Computed values

According to r2SCAN+rVV10, monoclinic Tl4SnS4 (space group P2/m, no. 10) has a magnetization M of 0.00 Bohr magnetons per atom. At the HSE level, tetragonal Cd4MnFe4Al6S20 (space group I-42m, no. 121) shows a calculated band gap of 1.66 eV. According to r²SCAN, orthorhombic Co6InN3 (space group Pmmm, no. 47) has an E_form of 0.15 eV/atom. According to r2SCAN+rVV10, triclinic CoGaSb2 (space group P-1, no. 2) has a site magnetic moment (max.) of 0.93 μB, a saturation magnetization of 0.04 T, an abs((N_↑ − N_↓)/(N_↑ + N_↓)) at E_F of 6 % and a magnetic energy difference ΔE = E_other − E_FM (lowest-energy other order) of 7 meV per magnetic atom. According to r2SCAN+U, orthorhombic Cu2NiF8 (space group Pbcn, no. 60) has a magnetization M of 0.00 Bohr magnetons per atom. According to optB86b-vdW, monoclinic Zn2PdBr6 (space group C2/m, no. 12) has a binding energy E_b between chains of 130 meV/Å and an energy of the isolated chain relative to the most stable bulk phase of 167 meV/Å. According to r²SCAN, orthorhombic MoNi4P (space group Pmma, no. 51) (remark: the magnetic order is undecided) has a magnetization M of 0.30 Bohr magnetons per atom. At the r²SCAN level, tetragonal Be8SiC5 (space group I-4m2, no. 119) shows a modulus of rigidity (G) of 235 GPa and a Young's modulus of elasticity of 512 GPa. According to r²SCAN, Ca4Ga5As (space group P21/m) has a magnetization M of 0.00 Bohr magnetons per atom. According to r2SCAN+rVV10, VSnAs2 (space group Cm) has a V/N of 21.6 Å³/atom. At the r²SCAN level, tetragonal TiV5Ga2 (space group P-4m2, no. 115) (remark: the magnetic order is undecided) shows a magnetization M of 0.19 Bohr magnetons per atom. At the r²SCAN level, Ba2CuTe3 (space group C2/m) shows a V/N of 39.4 Å³/atom. According to r²SCAN, the (111) face of spinel CuRh2Se4 has an E_surf of 0.81 J/m2. At the r²SCAN level, orthorhombic CaGaSb2 (space group Pmc21, no. 26) shows a crystallographic density D_x of 4.97 g cm⁻³, a decomposition energy (negative if stable) of 58 meV atom⁻¹, a crystal binding energy relative to isolated atoms of 3.11 eV/atom and a total DOS at the Fermi energy of 0.15 per eV per atom. According to r²SCAN, the (110) face of cesium silver antimony chloride double perovskite (space group Fm-3m, no. 225) has an E_surf of 0.20 J/m2. At the r²SCAN level, monoclinic YAg2ScO4 (space group P2/c, no. 13) shows a magnetization M of 0.00 Bohr magnetons per atom. According to r²SCAN, tetragonal Ti3RuGa2Ge3 (space group P-421m, no. 113) has a calculated band gap of 0.00 eV. At the HSE level, Ce2Fe6Be11 (space group R-3m) shows a calculated band gap of 0.00 eV. According to r2SCAN+U, orthorhombic Ni2FeF7 (space group P21212, no. 18) has an E_form of -2.42 eV/atom. At the r²SCAN level, Cr2V2O2(BO4)(PO4) (space group C2) shows a modulus of rigidity (G) of 113 GPa and a Young's modulus of elasticity of 287 GPa. At the r2SCAN+rVV10 level, monoclinic CuIn3Te5 (space group P21, no. 4) shows a crystallographic density D_x of 5.85 g cm⁻³, a decomposition energy (negative if stable) of 5 meV atom⁻¹ and a crystal binding energy relative to isolated atoms of 3.11 eV/atom. In experiments on CuIn3Te5 (sphalerite, F-43m), the density is 5.94 g/cm³ (experimental, not X-ray). According to r2SCAN+rVV10, AgGeSiTe4 (space group P21/c) has a crystallographic density D_x of 5.60 g cm⁻³, a decomposition energy (negative if stable) of 77 meV atom⁻¹, a crystal binding energy relative to isolated atoms of 3.15 eV/atom and a total DOS at the Fermi energy of 0.44 per eV per atom. At the HSE level, CeSiC2 (space group I-42d) shows a calculated band gap of 0.48 eV. According to r2SCAN+rVV10, trigonal Mg4MnBi2Te2 (space group P3m1, no. 156) has a V/N of 29.5 Å³/atom. According to r²SCAN, MgS (space group P-43m) has a K_0 of 29 GPa. In the lab, MgS (Fm-3m) shows a bulk modulus of 78.9 GPa. At the r2SCAN+rVV10 level, HgBe3O4 (space group Pna21) shows a V/N of 10.7 Å³/atom. According to r²SCAN, the (10-10) face of Zr2GaC MAX phase has a workfunction of 3.35 eV. According to r²SCAN, tetragonal Er4Fe2NiCuC4 (space group P42/mmc, no. 131) has a crystallographic density D_x of 8.75 g cm⁻³, a decomposition energy (negative if stable) of 25 meV atom⁻¹ and a total DOS at the Fermi energy of 0.24 per eV per atom. At the r²SCAN level, Rh2Si3Bi (space group Pm) shows an E_form of -0.51 eV/atom. According to r2SCAN+rVV10, RuNF2 (space group P21/c) has an E_form of -1.32 eV/atom. At the r2SCAN+U level, monoclinic manganese(III) oxide (Mn2O3) (space group C2/c, no. 15) shows a K_0 of 160 GPa. In experiments on Mn2O3 (Ia-3), the bulk modulus is 169.1 GPa (powder, synchrotron X-ray diffraction in a diamond anvil cell). According to r²SCAN, trigonal Na4Mn2Sc3RhO10 (space group P3m1, no. 156) has a magnetization M of 0.00 Bohr magnetons per atom.